{"compound": "ReB2-type RuB₂", "space_group": "No. 194", "system": "-1% uniaxial strain along [0001]", "expt.": "unstrained RuB2 (Pmmn): volume = 8.97 Å³/atom (diffraction)", "method": "r²SCAN", "cell volume per atom [Å³ per atom]": 8.8}
{"compound": "Sr₂SH₂", "space_group": "No. 139", "method": "MS2", "effective mass of electrons [m_e]": 0.50}
{"compound": "Cd2Hg4Te3SSe2", "space_group": "P1", "method": "GGA-PBEsol", "modulus of rigidity (Hill average) [GPa]": 13.85, "E_VRH [GPa]": 37.82, "ω_max(Γ) of the simulation cell [cm⁻¹]": 251.2, "mixing energy relative to CdHg₂S₂Se and CdHg₂Te₂Se in the Cmc21 structure [meV per atom]": 7.384, "polycrystalline Poisson's ratio ν (Hill average)": 0.366, "polycrystalline longitudinal sound velocity [km/s]": 3.011}
{"compound": "CaPbC₄N₄S₄", "space_group": "No. 5", "method": "r²SCAN", "remark": "without LO-TO splitting", "highest optical phonon frequency at Γ [cm⁻¹]": 2085}
{"compound": "Ba₃Sr₃O₂S₄", "space_group": "No. 8", "method": "Hartree-Fock", "cell volume per atom [Å³ per atom]": 28.9}
{"compound": "KLaTi2O6", "space_group": "C2/m", "method": "r²SCAN", "cell volume per atom [Å³ per atom]": 16.9}
{"compound": "Zr₃V₃Au₂", "space_group": "No. 155", "method": "r²SCAN", "density of electronic states g(E) within roughly 0.4 eV on either side of the Fermi level [states/eV per atom]": 0.926, "ω_max(Γ) of the simulation cell [cm⁻¹]": 299.8, "mixing energy relative to V₃Au and Zr₃Au in the Pm-3n structure [meV per atom]": 60.05}
{"compound": "CdI2-type HfSe₂", "system": "at 3 GPa", "method": "HSE06+D3(BJ)", "cell volume per atom [Å³ per atom]": 22.1}
{"compound": "InAl₃P₂Sb₂", "space_group": "No. 8", "method": "DFT-LDA", "remark": "doubtful", "effective mass of electrons [m_e]": 0.28}
{"compound": "Au₄In₂SnBi₃Sb₂", "space_group": "No. 121", "method": "GGA-PBEsol", "cell volume per atom [Å³ per atom]": 26.0}
{"compound": "YZr₂Ni", "space_group": "No. 99", "method": "HSE", "computed electronic band gap [eV]": 0.00}
{"compound": "Mo2CoB2", "space_group": "Immm", "system": "-0.5% biaxial strain in the (001) plane", "method": "r²SCAN", "remark": "without LO-TO splitting", "highest optical phonon frequency at Γ [cm⁻¹]": 646}
{"compound": "Y₅InN₆", "space_group": "No. 10", "system": "+1.6% biaxial strain in the (010) plane", "method": "HSE", "remark": "without LO-TO splitting", "highest optical phonon frequency at Γ [cm⁻¹]": 577}
{"compound": "BaSrZnAs2", "space_group": "Cmc21", "method": "HSE", "effective mass of electrons [m_e]": 0.16}
{"compound": "Cd₆S₅Se", "space_group": "No. 157", "method": "Stillinger-Weber (force field)", "remark": "without LO-TO splitting", "highest optical phonon frequency at Γ [cm⁻¹]": 378}
{"compound": "TaPt2S3Se3", "space_group": "P3m1", "method": "r²SCAN+D3(BJ)", "cell volume per atom [Å³ per atom]": 20.6}